PET-MAD-S 1.6 (machine-learned potential) predicts that AgCuS (silver copper sulfide) in No. 129 (+1.2% biaxial strain in the (100) plane) has a V/N of 16.2 A^3/atom. In experiments on unstrained AgCuS (Pmc21), the volume is 17.63 Å³/atom (120 K, diffraction). DFT-HSE06 gives Lu2YSc3O9 in No. 156 a calculated band gap of 5.13 eV.